Crystal  Space group  System  Functional  Result  observed
MgZnBeF6  Pna21  -  HSE  calculated least direct gap 7.55 eV; density 3.55 g/cm³; energy above competing phases 99 meV/atom  -
orthorhombic CdZn2S3  Cmc2_1  (010) facet  r²SCAN  surface energy 0.47 J/m2  -
tetragonal MnCo2  I4/mmm  -  r²SCAN  bulk modulus 179 GPa  -
NiZr(BO3)2  R-3  -  r2SCAN+U  net magnetic moment 0.00 μB/atom  -
tetragonal CuHgBeAlTe4  I-4  -  r2SCAN+rVV10  formation energy -0.35 eV/atom  -
triclinic Y2Zr5O13  P1  -  PBE0  calculated least direct gap 6.50 eV; calculated band gap with spin-orbit coupling 6.48 eV; density 5.85 g/cm³; energy above competing phases 48 meV/atom  -
Cs2S6O19  P-1  -  r2SCAN+rVV10  shear modulus 7 GPa; Young's modulus 18 GPa  -
rhombohedral Ti3Ir2C2  R-3m  -  r²SCAN  volume 12.2 Å³/atom  -
RbBaZrNbO6  F-43m  -  DD-RSH-CAM with spin-orbit coupling  calculated band gap 4.62 eV  -
Ba3In4O9  R32  -  r²SCAN  formation energy -2.24 eV/atom  -
monoclinic Y4Zr3Ta4C8  C2/m  -  r²SCAN  bulk modulus 134 GPa  -
monoclinic CaHg2Cd2O4(OH)Cl  C2/m  -  r2SCAN+rVV10  calculated band gap 1.08 eV  -
orthorhombic arsenic dioxide (AsO2)  Pna2_1  -  HSE  calculated least direct gap 3.58 eV; calculated band gap with spin-orbit coupling 3.56 eV  -
monoclinic Ca8Hf3GeO16  P2_1/m  ion: Mn2+  a hybrid's calculation of manganese's light (HSE06 ΔSCF on r2SCAN+U's structure, scaled to measurement)  energy of Mn²⁺'s emission 1.8 eV  -
orthorhombic Mn3Ir5  Cmmm  -  r²SCAN  volume 13.8 Å³/atom  -
tetragonal yttrium oxytelluride (Y2O2Te)  I4/mmm  -  r2SCAN+rVV10  shear modulus 45 GPa; Young's modulus 116 GPa  -
tetragonal Sr3HfO5  P4/mbm  -  r2SCAN+rVV10  net magnetic moment 0.00 μB/atom  -
monoclinic Mg3Si4O10Cl2  C2/m  -  r2SCAN+U+rVV10  volume 12.1 Å³/atom  -
ScGe  P63/mmc  -  GGA-PBEsol  formation energy -0.78 eV/atom  -
CaCuSb  P63/mmc  (10-12) surface  r²SCAN  surface energy 0.79 J/m2  -
rhombohedral NpZrC2  R-3m  -  r²SCAN  shear modulus 113 GPa; Young's modulus 281 GPa  -
rhombohedral Zr4As5  R-3m  -  r²SCAN  density 5.93 g/cm³; cohesive energy 5.18 eV/atom; states at Fermi level 0.242 per eV per atom  -
merenskyite (palladium ditelluride)  -  -  rev-vdW-DF2  density 8.10 g/cm³; energy above competing phases -48 meV/atom; states at Fermi level 0.50 per eV per atom  density = 8.29 g/cm³ (CdI2 type, polycrystal)
monoclinic Mg15PdGa32O64  C2/m  -  r²SCAN  net magnetic moment 0.00 μB/atom  -
orthorhombic Cu2NiGe  Pmmn  -  LDA  formation energy -0.13 eV/atom  -
defect chalcopyrite cadmium indium telluride  -  -  DD-r2SCANH with spin-orbit coupling  calculated band gap 1.61 eV  band gap = 1.15 eV (293 K, indirect, unpolarized, optical absorption)
monoclinic Mg16TcSb7N24  Pm  no spin  r2SCANh  formation energy -0.53 eV/atom  -
rhombohedral Ti6Al2Sn2N3  R-3m  (0001) facet  r²SCAN  work function 4.82 eV  -
Cu3Mg2SbO6  P6322  no spin  r²SCAN  calculated least direct gap 1.47 eV  -
orthorhombic NaGe3P3  Pnma  -  r2SCAN+rVV10  volume 21.1 Å³/atom  NaGe3P3 (Pmc21): volume = 22.51 Å³/atom (93 K, diffraction)
tetragonal VW4Ge2Si  I4/mcm  (210) facet  GGA-PBEsol  work function 4.64 eV  -
monoclinic Li2InGaTe2Se2  C2  -  r2SCAN+rVV10  density 4.61 g/cm³; energy above competing phases 24 meV/atom; cohesive energy 3.29 eV/atom  -